Simulation summary

[EAM (force field)] TaMo (Cmmm), (010) surface, 9.3 Å film: surface energy σ = 2.15 J m⁻²
[PBE] MgZnO2 (P3m1), neutral O interstitial, 36-atom cell, from the pure elements (remark: doubtful: it includes the strain energy of another functional's geometry): formation energy = 2.04 eV
[r²SCAN] monoclinic Al4N3F3 (C2, no. 5), (100) face, 16.4-Å-thick slab: CBM depth below vacuum = 2.82 eV
[HSE06@PBE] orthorhombic Ge2SSe (Pmc2_1, no. 26), 2D sheet, 1L: CBM depth below vacuum = 3.08 eV
[GLLB-SC] triclinic Mg4SnGeSi2N8 (P1, no. 1): electron effective mass = 0.34 m0
[PBE+D3(BJ)] NbMoSe4 (P-6m2), As substituting for Se (next to 3 Nb), 25% As: electronic DOS in a window of about ±0.4 eV centered on the Fermi energy = 0.558 states/eV per atom
[PBEsol] Ta2O5 (Cmmm): cell volume per atom = 13.8 A^3/atom [expt.: Ta2O5 (Pmmm): volume = 12.73 Å³/atom (diffraction)]
[PBE+D3(BJ)] CuPt-ordered InGaSb2 (remark: doubtful: it includes the strain energy of another functional's geometry): formation energy per atom = -0.04 eV per atom
[r²SCAN] hexagonal LiBiBa6N2 (P-6m2, no. 187): cell volume per atom = 36.6 A^3/atom
[PET-OMAD-S (machine-learned potential)] rhombohedral BiSbSeTe2 (R3m, no. 160), S-for-Se substitution, 1/7 substitution (remark: doubtful: it includes the strain energy of another functional's geometry): energy of substitution = 0.06 eV
[PW91] orthorhombic MgHfB4 (Pmmm, no. 47), neutral interstitial H, supercell of 24 atoms: electronic DOS in a window of about ±0.4 eV centered on the Fermi energy = 0.187 states/eV per atom
[TPSS] rhombohedral InSbNi2O6 (R3, no. 146) (remark: not the ground state): maximum spin magnetic moment on a single atom = 1.612 μB [expt.: ordered moment = 1.89 μB (trigonal corundum-related Ni3TeO6 type, for Ni, 1.7 K, neutron powder diffraction)]
[PBEsol] orthorhombic GeSiO4 (Cmmm, no. 65), (010) face, 9.2-Å-thick slab: average nearest-neighbor distance ⟨d_NN⟩ = 1.808 Å, film thickness (nucleus to nucleus) = 8.457 Å, minimum nearest-neighbour distance = 1.713 Å
[PBE] orthorhombic Hg4STe3 (Pmm2, no. 25), neutral interstitial H, 32-atom simulation cell, with respect to the elemental phases (remark: doubtful: it includes the strain energy of another functional's geometry): formation energy = 0.82 eV
[PBE+D3(BJ)] InAlO3 (C2/m): electron effective mass = 0.28 m0
[Stillinger-Weber (force field)] orthorhombic Zn5S4Se (Imm2, no. 44): bulk modulus B_0 = 82 GPa
[GFN1-xTB (tight binding)] Si7C (Cm): electronic DOS in a window of about ±0.4 eV centered on the Fermi energy = 0.161 states/eV per atom
[PBEsol] monoclinic CdHgZn2SeS3 (Pm, no. 6): cell volume per atom = 22.8 A^3/atom
[LDA] rhombohedral CdZnSe2 (R3m, no. 160), (11-20) face, 12.6-Å-thick slab (remark: doubtful: it includes the strain energy of another functional's geometry): surface energy σ = 0.41 J m⁻²
[PET-MAD-S 1.6 (machine-learned potential)] cubic Cd2HF3 (Pn-3m, no. 224): cell volume per atom = 12.7 A^3/atom
[WC] Mo3WSe8, 2D sheet: ionization energy = 5.42 eV
[PBE] cubic ScHfCo2 (Fm-3m, no. 225): cell volume per atom = 15.5 A^3/atom
[PBEsol] monoclinic AuSn2Sb2 (C2/c, no. 15), (001) face, 6.5-Å-thick slab: electronic DOS in a window of about ±0.2 eV centered on the Fermi energy = 0.358 states/eV per atom
[PBEsol] orthorhombic Ir7Pt (Cmmm, no. 65), Co-for-Pt substitution, 1/4 substitution: energy of substitution = -0.23 eV